First-principles data

## GaFeMn [Pnma]
DFT-HSE06 results
remark: doubtful
atomic volume: 14.3 Å^3/atom

## Sb4S2Se3Te [Pm]
rev-vdW-DF2 results
atomic volume: 27.8 Å^3/atom

## BiPd5 [Cmme]
MACE-MPA-0 (machine-learned potential) results
atomic volume: 16.9 Å^3/atom

## BaSrNiSbO6 [F-43m]
DFT-r2SCAN results
atomic volume: 12.5 Å^3/atom

## Ni6HfGe6 [P6/mmm], (0001) biaxial strain, ε = +1.5%
MACE-MPA-0 (machine-learned potential) results
atomic volume: 14.0 Å^3/atom

## ZnPtHfMg [P4/nmm]
DFT-PBEsol results
atomic volume: 16.9 Å^3/atom

## SnY2 [P4/nmm]
DFT (LDA) results
atomic volume: 27.1 Å^3/atom

## HfCu2SSe2 [C2/m]
rSCAN results
atomic volume: 20.2 Å^3/atom

## InAlGa6SrBa [Imm2], (010) biaxial strain, ε = +2%
DFT-PBEsol results
atomic volume: 23.1 Å^3/atom

## C2HgN2Se2 [C2/m]
HSE06+D3 results
atomic volume: 23.1 Å^3/atom

## ε-titanium monoxide, (0001) biaxial strain, ε = -0.75%
PET-OMat-S (machine-learned potential) results
atomic volume: 10.4 Å^3/atom
expt.: unstrained TiO (Fm-3m): volume = 9.11 Å³/atom (diffraction)

## MgZnO2 [C2/m], at 16 GPa
DFT-PBEsol results
atomic volume: 8.8 Å^3/atom

## fcc argon [Fm-3m]
HSE06+D3 results
atomic volume: 43.1 Å^3/atom

## ZnSnSe2 [P63mc]
r2SCAN+rVV10 results
atomic volume: 27.4 Å^3/atom

## Ir2Ca3O6 [R-3c]
DFT-PBEsol results
atomic volume: 12.1 Å^3/atom

## Cu2CrI6 [R3]
rev-vdW-DF2 results
atomic volume: 31.7 Å^3/atom

## GeSiO4 [Pmmm]
DFT-PBEsol results
atomic volume: 8.6 Å^3/atom

## Zr6PtSn [Pm-3]
AM05 results
atomic volume: 20.4 Å^3/atom

## Hg3PdGa2Al3 [P-62m]
DFT-PBEsol results
atomic volume: 18.6 Å^3/atom

## NdNaSe2 [R-3m]
MS1 results
atomic volume: 27.4 Å^3/atom

## Pt2SnS4Se2 [P3m1]
PET-MAD-S 1.6+D3(BJ) (machine-learned potential) results
atomic volume: 20.7 Å^3/atom

## Pd2Ru3Sc6 [Immm]
DFT-PBEsol results
atomic volume: 17.6 Å^3/atom

## Si13C [I-4m2]
DFT-PBEsol results
atomic volume: 18.4 Å^3/atom

## AlTi2O [P63/mmc]
r2SCAN+rVV10 results
atomic volume: 12.7 Å^3/atom